Ca₅Bi₃ (space group P6₃/mcm) was studied in r2SCAN+rVV10, where its mean atomic volume equals 32.0 Å³ per atom.

Within r²SCAN, AgVF6 (space group P21/c) is found to have an E_form of -2.55 eV per atom.

KNdCl₄ (space group P4/mmm) was studied in HSE06 (remark: 4f levels left out), where its computed minimum direct band gap equals 5.24 eV.

Y₂Ni₉B (space group P6/mmm) was studied in r²SCAN (remark: the magnetic order is undecided), where its magnetic moment per atom equals 0.00 Bohr magnetons per atom.

Within r²SCAN, Mg₄Rh₆PtAs₆ (space group Im3̄m) is found to have a mean atomic volume of 15.8 Å³ per atom.

Within HSE06, CuZn2AlS4 (space group Pmn21) is found to have a computed minimum direct band gap of 3.22 eV.

Within r²SCAN, Mg3TeO6 (space group R-3) is found to have an E_form of -2.34 eV per atom.

A (111)-oriented surface of NiPdGe (space group P4/nmm) was studied in RPBE, where its energy of hydrogen adsorption with the revised Perdew–Burke–Ernzerhof (RPBE) functional equals -0.41 eV, its energy of sulfur adsorption with the revised Perdew–Burke–Ernzerhof (RPBE) functional equals -1.01 eV and its difference in energy of adsorption (H minus S) at the GGA-RPBE level equals 0.60 eV.

A (121)-oriented surface of orthorhombic LuFeO₃ (space group Pnma) was studied in r2SCAN+U, where its surface energy σ equals 1.35 J m⁻².

Within r²SCAN, Ti₁₄Nb₅O₄N₁₇ (space group P3m1) is found to have a mean atomic volume of 10.2 Å³ per atom.

Within PBEsol, Ti2Al2N (space group P-3m1) is found to have a mean atomic volume of 13.5 Å³ per atom.

A (221)-oriented surface of L21 Cu₂TiIn was studied in r²SCAN, where its workfunction equals 4.50 eV.

A Ba_K center in KBaVO₄ (space group Pnma) was studied in the study of a defect (r2SCAN, against HSE06's band edges, with one trapped carrier's self-interaction removed), where its E_form (mid-gap Fermi level, growth conditions favoring the defect) equals -1.64 eV.

Y₂AuIn (space group Fm3̄m) was studied in r²SCAN, where its magnetic moment per atom equals 0.00 Bohr magnetons per atom.

FeBe₂ (space group Fd3̄m) was studied in r²SCAN, where its mean atomic volume equals 8.7 Å³ per atom. Measurements on FeBe2 (P63/mmc) find a volume of 8.84 Å³/atom (diffraction).

Ta₂Re₄Fe₆Os (space group R3̄m) was studied in r²SCAN, where its density ρ equals 15.50 g/cc, its ΔE vs. competing phases equals 185 meV/atom, its cohesive energy equals 6.31 eV per atom and its N(EF) equals 0.92 per eV per atom.

Within r²SCAN, a (110)-oriented surface of NaCa₁₁Mg₃₂Rh₁₆ (space group P4mm) is found to have a surface energy σ of 0.94 J m⁻².

Within r²SCAN, CaY₂C₆ (space group I4/mmm) is found to have a modulus of elasticity in shear of 40 GPa and a Young's modulus of 105 GPa.

Within r2SCAN+rVV10, NaHf₄N₅ (space group R3̄m) is found to have a magnetic moment per atom of 0.00 Bohr magnetons per atom.

Within r²SCAN, Mn₂Al₃ (space group I4/mmm) is found to have a mean atomic volume of 14.2 Å³ per atom.

KLiO (space group Cmce) was studied in r2SCAN+rVV10, where its E_form equals -1.60 eV per atom.

Within r2SCAN+rVV10, InSb₃O₆(PO₄)₂ (space group C2/m) is found to have a mean atomic volume of 18.9 Å³ per atom.

Within G0W0 from r2SCAN, CsRbSi₂ (space group C2/c) is found to have a computed G₀W₀ gap of 2.39 eV.

Within r2SCAN+rVV10, Rb2PrTe2I (space group P-3m1) is found to have a density ρ of 4.58 g/cc.